According to DFT-r2SCAN, M'-yttrium tantalate (P2/c) has a volume of 12.3 Å^3/atom. Experimentally, it has a volume of 12.22 Å³/atom (diffraction).